First-principles data

Formula & Space group & Method & Remark & Result & experiment \\
\hline
CsBi4Te6 & C2/m & AM05 & - & unit-cell edge length a 51.861 Å; unit cell dimension b 4.394 Å; c 14.512 Å; β 100.96 ° & a = 51.92, b = 4.402, c = 14.512 Å (single crystal, 293 K, single-crystal X-ray diffraction, on the paper's own axes) \\
YB4 & P4/mbm & BLYP & - & unit-cell edge length a 7.148 Å; c 4.062 Å & a = 7.098, c = 4.018 Å (UB4 type, 298 K) \\
orthorhombic Ag8GeS6 & - & vdW-DF-cx & it relaxed far from the starting structure & unit-cell edge length a 14.980 Å; unit cell dimension b 7.369 Å; c 10.487 Å & a = 15.149, b = 7.476, c = 10.589 Å (diffraction, on the paper's own axes) \\
spinel CuRh2S4 & Fd-3m & revTPSS & - & unit-cell edge length a 9.792 Å & a = 9.79 Å (cubic spinel, ceramic, X-ray diffraction) \\
otavite (CdCO3) & R-3c & revTPSS & - & unit-cell edge length a 4.965 Å; c 16.410 Å & a = 4.919, c = 16.289 Å (calcite structure, powder, 300 K, energy-dispersive XRD) \\
Li2In2SiS6 & Cc & vdW-DF-cx & - & unit-cell edge length a 12.065 Å; unit cell dimension b 6.994 Å; c 12.054 Å; β 110.23 ° & a = 12.074, b = 7.022, c = 12.08 Å (single crystal, 296 K, single-crystal diffraction, on the paper's own axes) \\
green phase BaEr2CuO5 & - & HSEsol & - & unit-cell edge length a 11.938 Å; unit cell dimension b 5.558 Å; c 7.004 Å & a = 12.142, b = 5.646, c = 7.107 Å (diffraction, on the paper's own axes) \\
chalcopyrite CuGaSe2 & I-42d & RPBE & - & unit-cell edge length a 5.746 Å; c 11.392 Å & a = 5.604, c = 11.089 Å (chalcopyrite) \\
TiRh & P4/mmm & PBE0 & - & unit-cell edge length a 2.918 Å; c 3.434 Å & a = 2.951, c = 3.354 Å (diffraction) \\
CeN & Fm-3m & DFT (PBE) & - & unit-cell edge length a 5.057 Å & a = 5.023 Å (NaCl type) \\
alpha-KYbW2O8 & - & r2SCAN0 & - & unit-cell edge length a 10.571 Å; unit cell dimension b 10.236 Å; c 7.454 Å; β 130.77 ° & - \\
brannerite-type MgV2O6 & C2/m & rVV10 & - & unit-cell edge length a 9.472 Å; unit cell dimension b 3.456 Å; c 6.858 Å; β 112.24 ° & a = 9.28, b = 3.501, c = 6.731 Å (powder, X-ray diffraction, on the paper's own axes) \\